DFT results

Crystal, Space group, System, Method, Remark, Result, experimental value
2H-WTe2, -, +1% [0001] uniaxial strain, HSE06, -, calculated minimum direct band gap 1.356 eV, -
Bi2Mn2Ba, I4/mmm, pressure: 0.5 GPa, HSE06, -, calculated minimum direct band gap 0.950 eV; largest atomic spin magnetic moment 4.379 μ_B, "Bi2Mn2Ba (I4/mmm): ordered moment 3.83 μB (for Mn, at 4 K, by neutron diffraction, on a single crystal)"
GaAl2N2Sb, P21, -, HSE06, -, calculated minimum direct band gap 1.772 eV, -
ordered Mg0.75Zn0.25Se, I-42m, -, HISS, -, calculated minimum direct band gap 3.766 eV; hole conductivity effective mass (directional harmonic mean) 0.479 m0, -
Ga4BSb5, I-4, -, vdW-DF3-opt1, -, calculated minimum direct band gap 0.280 eV, -
white P, P-1, at 1 GPa, r²SCAN+D3(BJ)-ATM, -, calculated minimum direct band gap 2.972 eV, "P (fibrous red phosphorus, P-1) at ambient pressure: band gap 1.9 eV"
fluorite-type SrBr2, -, -, revPBE0, -, calculated minimum direct band gap 6.533 eV, -
CsRbCaH4, I4mm, +3% shear strain between [100] and [001], HSE06, -, calculated minimum direct band gap 4.187 eV, -
Zn2SrO3, Immm, ε_biax = -1.5% in the (001) plane, RS-DDH, -, calculated minimum direct band gap 4.140 eV, -
monoclinic Cu2GeS3, -, "+1.5% equibiaxial strain in (010), other strain components zero", PBEsol, doubtful: the gap is so narrow that the bands may be crossed or inverted, calculated minimum direct band gap 0.153 eV, unstrained Cu2GeS3 (Cc): band gap 1.59 eV (exciton photoluminescence)
MgHfN2, I41/amd, -, TASK, -, calculated minimum direct band gap 1.635 eV, -
trigonal AgC2N3, P3121, +3% uniaxial strain along [1-100], r2SCAN, -, calculated minimum direct band gap 3.719 eV, -
Al5In2As4P3, R3m, ε_biax = +1% in the (0001) plane, PBE0+SOC, -, calculated minimum direct band gap 2.441 eV, -
Mg2SeTe, P3m1, +4.5% shear strain between [0001] and [1-100], r2SCAN, -, calculated minimum direct band gap 2.385 eV, -
Bi2S2BrI, Pmm2, -, DSH+SOC, -, calculated minimum direct band gap 1.641 eV, -
CuCN, R3m, -, GW (G0W0@r²SCAN), -, calculated minimum direct band gap 4.596 eV, -
ScSbO4, Cmmm, at the lattice parameters of ScBiO4, HSE06, -, calculated minimum direct band gap 2.579 eV, -
HgZnS2, P3m1, -, HSE06, -, calculated minimum direct band gap 1.533 eV, -
1T-HfS2, P-3m1, -, HSE06+D3(BJ), -, calculated minimum direct band gap 2.769 eV, -
KCsS, P42/mmc, -, PBEsol+D3(BJ), -, calculated minimum direct band gap 2.051 eV, -
BrF5, Cmc21, pressure: 1.5 GPa, HSE06+D3(BJ), -, calculated minimum direct band gap 5.735 eV, -
Ga2ZnSiN4, Pmm2, -, optB88-vdW, -, calculated minimum direct band gap 1.325 eV, -
Y2Se2Te, P-3m1, -, PBEsol, -, calculated minimum direct band gap 1.482 eV, -
SnGeSi4, I-4m2, -, PBEsol, -, calculated minimum direct band gap 0.180 eV, -